Calculated properties

InGa2Se2S (Cm), sheet, 1 layer by PBE0@PBE => calculated band gap E$_g$ 3.36 eV
HfTiC (Cmmm), (100) surface, 3.5 Å film by PBE => calculated band gap E$_g$ 0.00 eV
GaAl$_2$N$_3$ (Cm) by PBE0@PBE => calculated band gap E$_g$ 5.14 eV [expt.: GaAl2N3 (alloy, P63mc): band gap 4.87 eV (film, optical transmittance and reflectance)]
W3SeS5, sheet by PBE => calculated band gap E$_g$ 1.95 eV